Computed values

Formula & System & Method & Electron affinity (EA) [eV] & measured \\
\hline
orthorhombic GeS & isolated sheet, 1 layer & rev-vdW-DF2 & 3.57 & GeS (Pnma): electron affinity 4.11 eV (photoemission ionisation energy minus band gap) \\